DFT results

With PW91, we obtain for Sn$_4$S$_4$SeTe$_3$ (space group #8) a density of states within about 0.4 eV of the Fermi level of 0.204 states/eV per atom.
With PBE+D3(BJ), we obtain for a sheet of SbBiSeTe2 (two layers, turned 180°, Te over Te) a lattice constant a of 4.215 Å, a mean distance to the nearest neighbour of 3.010 Å, a height between the outermost atoms of 18.16 Å and a spacing of the two layers' centres of 10.98 Å.
With r²SCAN, we obtain for NaMgSb (space group P4/nmm) a computed band gap of 1.5 eV.
Calculations on a freestanding sheet of InGaS$_2$ (2L, θ = 180°, S atop S) with HSE06 yield a computed band gap of 2.6 eV.
With r²SCAN, we obtain for TaNbTiCN$_2$ (space group #1) (superlattice with 2/2 periodicity) an energy of formation of -1.0 eV per atom.
Calculations on a freestanding sheet of MoSeTe with PBE+D3(BJ) (remark: doubtful) yield an electron affinity of 4.1 eV.
Calculations on RuRhCoNi (space group #6) (superlattice with 1/1 periodicity) with SCAN yield a net moment of 0.7 μB per atom.
Calculations on SrPd$_2$AsP (space group #107) with MACE-MPA-0 (machine-learned potential) yield an elastic constant C44 of 36.38 GPa, a highest zone-centre vibration of the computed cell of 229.1 cm⁻¹, a Poisson's ratio (Hill average) of 0.340, a longitudinal speed of sound in a polycrystal of 4.149 km/s, a transverse speed of sound in a polycrystal of 2.044 km/s and an elastic Debye temperature of 255.3 K.
Calculations on a freestanding sheet of HfSe$_2$ (hafnium diselenide) (bilayer, parallel stacking, Se above subsurface Se) with r²SCAN yield an electron affinity of 5.0 eV.
Calculations on a freestanding sheet of WS$_2$ (tungsten disulphide) (2L, θ = 180°, S atop S) with PBE+D3(BJ) yield an electron affinity of 3.9 eV.
With PET-OMAD-S (machine-learned potential), we obtain for Ti$_4$AlGaC$_2$ (space group #164) (superlattice with 2/2 periodicity) a volume of 13 Å³ per atom.
With PBEsol, we obtain for CoPd (space group #187) (superlattice with 3/3 periodicity) a resistivity times mean free path, ρλ (mean over directions) of 7.333 10⁻¹⁶ Ω m², a resistivity times mean free path, ρλ (in the basal plane) of 5.909 10⁻¹⁶ Ω m² and a resistivity times mean free path, ρλ (along c) of 14.16 10⁻¹⁶ Ω m².
Calculations on TaMoW$_6$ (space group #166) (superlattice with 1/1 periodicity) with r²SCAN yield a volume of 16 Å³ per atom.
With PBEsol, we obtain for Cu$_2$ScGaO$_4$ (space group #164) (superlattice with 1/1 periodicity) an elastic Debye temperature of 449.2 K.
Calculations on Cu2Sb-type manganese aluminum germanide with PBEsol yield a lattice constant a of 3.848 Å, a lattice constant c of 5.829 Å, a density of 5.948 g/cm³, a mean distance to the nearest neighbour of 2.506 Å and a mean distance from Ge to its 9 nearest neighbours of 2.601 Å. Experiment gives it a = 3.914, c = 5.933 Å (Cu2Sb type) and a density of 5.65 g/cm³ (tetragonal).
Calculations on LaPt2AlSi (space group P4/nmm) with LDA yield a density of states within about 0.4 eV of the Fermi level of 0.552 states/eV per atom.
Calculations on MnNi$_3$Zn$_4$ (space group #123) with MACE-MPA-0 (machine-learned potential) yield an energy of formation of -0.2 eV per atom.
With PBE+D2, we obtain for Si$_3$GeSn$_2$ (space group #119) a computed band gap of 0.3 eV.
Calculations on a freestanding sheet of ZrSeTe (double layer, interlayer rotation 180°, Se at the Te top site) with PBE+D3(BJ) yield a density of states within about 0.2 eV of the Fermi level of 0.242 states/eV per atom and a binding energy of the two layers of 0.307 J/m².
Calculations on BaPbSn$_2$O$_6$ (space group #123) with PBEsol yield a computed band gap of 1.1 eV.
With LDA, we obtain for MoGeSi (space group #63) a density of states within about 0.4 eV of the Fermi level of 0.176 states/eV per atom.
With HSEsol, we obtain for Cd$_2$Sn$_2$SSe$_2$Te (space group #25) (superlattice with 2/2 periodicity) a computed band gap of 0.0 eV.
Calculations on a freestanding sheet of InGaTe$_2$ (double layer, interlayer rotation 180°, Te at the Ga top site) with HSE06@PBE (remark: doubtful) yield an ionization potential of 5.2 eV.
Calculations on In4P2SbAs (space group Pmm2) (1 + 1 superlattice) with PBEsol yield a volume of 28 Å³ per atom.
With WC, we obtain for Ag$_2$In$_5$Sn (space group #99) a density of states within about 0.4 eV of the Fermi level of 0.399 states/eV per atom.
With PET-OMat-S (machine-learned potential), we obtain for D0a MoNi$_3$ a volume of 12 Å³ per atom. Measurements on it find a volume of 11.90 Å³/atom (diffraction).
Calculations on a freestanding sheet of GaSb (gallium antimonide) with SevenNet-l3i5 (machine-learned potential) (remark: doubtful: it includes the strain energy of another functional's geometry) yield an energy of formation of 0.2 eV per atom.
With SevenNet-0 (machine-learned potential), we obtain for cubic lanthanum scandate an energy of formation of -3.4 eV per atom.
Calculations on MgZnSn$_2$O$_6$ (space group #6) (superlattice with 2/2 periodicity) with PBEsol yield a mean distance from Zn to its 5 nearest neighbours of 2.052 Å and a mean distance from Mg to its 5 nearest neighbours of 2.035 Å.
With PBEsol, we obtain for SnPbSeTe (space group #123) a volume of 30 Å³ per atom.
Calculations on AlGaP$_2$ (space group #115) (superlattice with 2/2 periodicity) with PBE (remark: doubtful) yield a mean electron mass of 0.36 electron masses.
Calculations on BaPbHfSnO$_6$ (space group #123) (superlattice with 2/2 periodicity) with HSE06@PBE yield a computed band gap of 3.7 eV.